Ca₇Mg (Fm-3m) by r²SCAN => magnetization M 0.0 μB/atom
B₂GaO₆Ta (R-3) by DD-r²SCANH with spin-orbit coupling => energy by which the lowest direct gap exceeds the band gap with the DD-r2SCANH functional 0.32 eV
Na₂PdSe₂ (Immm) by r²SCAN+rVV10 => magnetization M 0.0 μB/atom
bromargyrite (AgBr) by r²SCAN+rVV10 => formation energy per atom -0.4 eV/atom [observed: formation enthalpy -24 kcal/mol (298 K)]
Mn3FeCrS5 (C2221) by r²SCAN+rVV10 => maximum local moment m_max 4.09 Bohr magnetons, magnetization 0.00 T, lowest energy among non-FM spin configurations, referenced to FM -283 meV per magnetic atom
beta-Cu₂HgI₄ (I-42m) by HSE => theoretical minimum direct band gap 1.78 eV [observed: Cu2HgI4 (I-42m): band gap 1.96 eV (film, optical measurement)]
Cl₂Cu (C2/m) by GGA-PBE => formation energy per atom -0.6 eV/atom [observed: Cl2Cu (α): formation enthalpy -217.99 kJ/mol (298.15 K)]
Ce₂O₂₇W₉ (Pmmm) by r²SCAN (remark: the magnetic order is undecided) => lowest energy among non-FM spin configurations, referenced to FM -1 meV per magnetic atom
CrLi₂O₃ (C2/m) by r²SCAN => formation energy per atom -2.3 eV/atom
RbLiBeF4 (Pna21) by r²SCAN => clamped-ion permittivity ε_∞ computed with the r2SCAN functional 1.83
CaZn2P2 (P-3m1) by HSE => formation energy per atom -0.8 eV/atom
Cl₆Cs₂KSc (R3) by HSE => theoretical electronic band gap 5.8 eV
AsNiP (P2/m) by r²SCAN => formation energy per atom -0.3 eV/atom
half-Heusler BiLuPd by r²SCAN => theoretical electronic band gap 0.0 eV
CrLa₂O₆Os (P2₁/c) by r²SCAN => theoretical minimum direct band gap 0.48 eV
GdPt₂Sn (P6₃/mmc) by GGA-PBE => magnetization M 0.0 μB/atom
FeZrF6 (P-1) by r²SCAN+U => maximum local moment m_max 3.48 Bohr magnetons, magnetization 0.00 T, lowest energy among non-FM spin configurations, referenced to FM 0.0 meV per magnetic atom
Co₃Li₅Mn₂O₁₀ (C2) by r²SCAN => magnetization M 0.0 μB/atom
NaFe4S4 (Cmmm) by r²SCAN+rVV10 => magnetization M 0.0 μB/atom
Ag₂RaSe₄Si (I222) by r²SCAN+rVV10 => crystallographic density D_x 6.11 g cm⁻³, signed distance to the hull of all other phases (positive above) -11 meV per atom, cohesive energy (E_coh) 3.85 eV/atom
K2NiF4-type F₄MgRb₂ (I4/mmm) by HSE => V/N 17 Å3/atom
AgCoCs₂F₆ (Fm-3m) by r²SCAN => maximum local moment m_max 3.04 Bohr magnetons, magnetization 0.00 T, lowest energy among non-FM spin configurations, referenced to FM -10.7 meV per magnetic atom
kesterite Ag₂GeS₄Zn by r²SCAN => formation energy per atom -0.5 eV/atom [observed: Ag2GeS4Zn (phase not stated): formation enthalpy -449.2 kJ/mol (298.15 K, from equilibrium with GeS, GeS2 and ZnS, extrapolated from about 500 K, EMF of galvanic cells)]
KCuMn2F6 (R32) by r²SCAN => formation energy per atom -2.5 eV/atom